1. monoclinic Sr<sub>2</sub>AuGaS<sub>4</sub> [C2/m], non-spin-polarized: DFT (r2SCAN) theoretical density 4.67 g/cm3, E<sub>coh</sub> 4.22 eV/atom
2. monoclinic CuMoF<sub>5</sub> [C2/c]: hybrid DFT (HSE06) magnetization M 0.00 μB per atom
3. tetragonal Sr<sub>3</sub>O<sub>2</sub>(SO<sub>4</sub>) [I4<sub>1</sub>/amd]: DFT (r2SCAN) magnetization M 0.00 μB per atom
4. V6ZnSn [Pmm2]: DFT (r2SCAN) (remark: the magnetic order is undecided) magnetization M 0.00 μB per atom
5. orthorhombic lithium indium diselenide [Pmc2<sub>1</sub>]: r2SCAN+rVV10 shear modulus G 14 GPa, E-modulus 38 GPa
6. triclinic MgCdAs<sub>8</sub>(111) [P-1]: r2SCAN+rVV10 surface formation energy 0.71 J m-2
7. orthorhombic FeNi<sub>4</sub>Ga<sub>6</sub> [Immm]: DFT (r2SCAN) V/N 12.7 Å³ per atom
8. Sc3AsSe6 [C2/m]: r2SCAN+rVV10 magnetization M 0.00 μB per atom
9. tetragonal Mg<sub>5</sub>O<sub>3</sub> [P4/nmm]: DFT (r2SCAN) E<sub>f</sub> -2.20 eV/atom
10. CaMgTe2 [R-3m]: the RPA on formation and cohesion (on r2SCAN's orbitals) RPA formation energy -1.45 eV/atom, RPA atomization energy per atom 3.29 eV/atom
11. monoclinic Ga<sub>2</sub>C [P2/m]: DFT (r2SCAN) magnetization M 0.00 μB per atom
12. monoclinic Nb<sub>2</sub>MoO<sub>6</sub> [P2<sub>1</sub>/m]: DFT (r2SCAN) V/N 11.2 Å³ per atom
13. triclinic CoSbO<sub>2</sub>(PO<sub>4</sub>) [P1]: r2SCAN+U+rVV10 E<sub>f</sub> -1.87 eV/atom
14. rhombohedral Cs<sub>4</sub>(CN)Br<sub>3</sub> [R3m]: diffusion Monte Carlo on cohesion (with LDA's fixed nodes, against r2SCAN) cohesive energy correction ΔE<sub>coh</sub> from diffusion quantum Monte Carlo 0.13 eV/atom
15. hexagonal NdAlBi<sub>2</sub> [P6/mmm]: r2SCAN+rVV10 E<sub>f</sub> -0.55 eV/atom
16. triclinic strontium carbide [P-1]: DFT (r2SCAN) V/N 17.0 Å³ per atom; vs observed: SrC2 (I4/mmm): volume 19.09 Å³/atom (diffraction)